Q: What does HSE06 hybrid DFT give for Ba<sub>2</sub>BiNbO<sub>6</sub> (R-3)?
A: The calculated bandgap is 3.17 eV.
Measurements on Ba2BiNbO6 (double perovskite, R-3) find a band gap of 2.8 eV (film, 300 K, UV-vis-NIR absorption).

Q: What does B1WC give for LiVCoAl (F-43m) (-2.4% biaxial strain in the (001) plane)?
A: The calculated bandgap is 0.80 eV.

Task: estimate the r2SCAN+D3(BJ)+SOC result for Ag<sub>5</sub>Sr (F-43m) (external pressure of 0.5 GPa).
Answer: calculated bandgap 0.00 eV

Task: estimate the HISS result for BrCl<sub>5</sub>Cs<sub>2</sub>Ge (I4mm) (+0.8% [110] uniaxial strain).
Answer: calculated bandgap 3.86 eV

Q: What does HISS give for Al<sub>2</sub>MnTl (I4/mmm) (remark: not the ground state)?
A: The calculated bandgap is 0.00 eV.

Task: estimate the HISS result for As2 Au1 K4 Rb1 (R-3m) (fixed RbK4AuSb2 cell).
Answer: calculated bandgap 1.02 eV

Task: estimate the DFT (PBEsol) result for AlVO<sub>4</sub> (aluminum vanadate) (Fd-3m).
Answer: calculated bandgap 2.91 eV

Q: What does DFT (PBEsol) give for CdAs<sub>2</sub> (cadmium diarsenide) (I4<sub>1</sub>22)?
A: The calculated bandgap is 0.27 eV.
In the lab, it shows a band gap of 1.0 eV (approximate value, crystalline).

Task: estimate the vdW-DF3-opt1 result for As<sub>2</sub>Ga<sub>2</sub>InP (I-4m2).
Answer: calculated bandgap 0.18 eV

Task: estimate the DD-r2SCANH+SOC result for Ga7NAs6 (I-4m2).
Answer: calculated bandgap 0.81 eV

Task: estimate the HSE06 hybrid DFT result for Lu<sub>3</sub>N<sub>4</sub>Zr<sub>2</sub> (P-3m1) (at the lattice parameters of Y<sub>3</sub>Zr<sub>2</sub>N<sub>4</sub>).
Answer: calculated bandgap 0.00 eV

Q: What does M08-HX give for Al<sub>3</sub>As<sub>4</sub>In (I-42m) (at the lattice parameters of InAl<sub>3</sub>P<sub>4</sub>)?
A: The calculated bandgap is 3.93 eV.

Q: What does r2SCANh give for NaO<sub>3</sub>RbTi (Cmcm)?
A: The calculated bandgap is 5.02 eV.

Task: estimate the GW (G0W0@r2SCAN) result for B<sub>2</sub>GeMgO<sub>6</sub> (R-3).
Answer: calculated bandgap 7.55 eV

Task: estimate the HSE06 hybrid DFT result for Ag<sub>3</sub>C<sub>6</sub>LiNa<sub>2</sub> (R32) (+0.75% [11-20] uniaxial strain).
Answer: calculated bandgap 3.08 eV

Q: What does HSE06 hybrid DFT give for BiLi<sub>3</sub>Se<sub>4</sub> (Cmmm)?
A: The calculated bandgap is 0.00 eV.

Task: estimate the GW (G0W0@PBEsol) result for AlAu (P-6m2).
Answer: calculated bandgap 0.00 eV
In experiments on AlAu (phase not stated), the band gap is 0 eV (metallic, no gap).

Task: estimate the HSE06 hybrid DFT result for Pb4Cd2Se3Te3 (Cm).
Answer: calculated bandgap 0.83 eV

Q: What does r2SCAN meta-GGA give for InGaAl2N4 (R3m) (-2.4% biaxial strain in the (0001) plane)?
A: The calculated bandgap is 1.29 eV.

Q: What does HSE06 hybrid DFT give for coesite (SiO2) (C2/c) (+1% biaxial strain in the (010) plane)?
A: The calculated bandgap is 7.55 eV.
As measured, unstrained SiO2 (amorphous, fused silica) has a band gap of 9.0 eV (298 K).

Q: What does HSE12s+SOC give for C<sub>5</sub>Si<sub>2</sub>TiW<sub>2</sub> (R3m) (+3% [0001] uniaxial strain)?
A: The calculated bandgap is 0.00 eV.

Task: estimate the r2SCAN meta-GGA result for NbVCu2Ge4 (P4mm).
Answer: calculated bandgap 0.00 eV

Task: estimate the OFR2 result for Ag<sub>3</sub>Al<sub>2</sub>La<sub>2</sub>Ni (P3m1).
Answer: calculated bandgap 0.00 eV

Q: What does HSE06 hybrid DFT give for Bi<sub>2</sub>S<sub>4</sub>Sr (Cmcm)?
A: The calculated bandgap is 1.58 eV.